DFT results

We ran GGA-PBEsol on Mg2AgInSe4 (space group I-42m, #121) ((100) plane strained biaxially by +0.75%) (remark: without LO-TO splitting) and found that its highest optical phonon frequency at Γ is 276 cm^-1.

We ran r²SCAN on Ba2Pb2As2O (space group I4/mmm, #139) (at the lattice parameters of Ba2Ca2As2O) (remark: without LO-TO splitting) and found that its highest optical phonon frequency at Γ is 176 cm^-1.

We ran r²SCAN on ZrNi2P2 (space group I4/mmm, #139) ((100) plane strained biaxially by -1%) (remark: without LO-TO splitting) and found that its highest optical phonon frequency at Γ is 472 cm^-1.

We ran r2SCAN+rVV10 on MnSnS4 (space group P2/m) (remark: without LO-TO splitting) and found that its highest optical phonon frequency at Γ is 357 cm^-1.

We ran r²SCAN on hexagonal lanthanum oxide (space group P-3m1, #164) (-3% [11-20] uniaxial strain) (remark: without LO-TO splitting) and found that its highest optical phonon frequency at Γ is 445 cm^-1. In experiments on unstrained La2O3 (P-3m1), the highest zone-centre phonon is 408 cm⁻¹ (single crystal, Raman spectroscopy).

We ran MACE-MPA-0 (machine-learned potential) on HfNbSi2C4 (space group P3m1) (remark: without LO-TO splitting) and found that its highest optical phonon frequency at Γ is 678 cm^-1.

When In2GaTeSe2 (space group P3m1, #156) (+0.8% [11-20] uniaxial strain) is calculated with r2SCAN+D3(BJ) (remark: without LO-TO splitting), the highest optical phonon frequency at Γ is 258 cm^-1.

When Tc2As3P5 (space group P1, #1) (at the lattice parameters of Mn2As3P5) is calculated with PET-OMat-S (machine-learned potential) (remark: without LO-TO splitting), the highest optical phonon frequency at Γ is 499 cm^-1.